Simulation summary

compound	space group	method	result	experiment
CaPbTe2	I41/amd	HSE	calculated minimum vertical gap between the valence and conduction bands 1.93 eV; calculated energy gap including spin-orbit interaction 1.14 eV	-
TlTaO3	Pm-3m	HSE	calculated minimum vertical gap between the valence and conduction bands 1.45 eV	-
LaWN3	Pna21	HSE	calculated minimum vertical gap between the valence and conduction bands 1.78 eV; calculated energy gap including spin-orbit interaction 1.77 eV; theoretical density 9.45 g cm⁻³; energy above the lowest-energy combination of other phases -54 meV/atom	LaWN3 (R3c): smallest direct gap 2.2 eV (powder), band gap 1.2 eV (powder)
SnF2·H2O	Cm	HSE	calculated minimum vertical gap between the valence and conduction bands 4.91 eV	-